First-principles data

Within r²SCAN, Cu3 Ta4 (space group No. 191) is found to have an atomic volume of 15.1 Å3/atom.
Within r²SCAN+rVV10, BaSr3Bi2O (space group Immm) is found to have an atomic volume of 32.9 Å3/atom.
Within r²SCAN, lonsdaleite germanium (+1.6% biaxial strain parallel to (0001)) is found to have an atomic volume of 23.4 Å3/atom. In the lab, unstrained Ge (Fd-3m) shows a volume of 22.63 Å³/atom (298 K, diffraction).
Within SOGGA, Ni5 Ti1 (space group No. 65) (under uniaxial strain of -2% in the [001] direction) is found to have an atomic volume of 10.8 Å3/atom.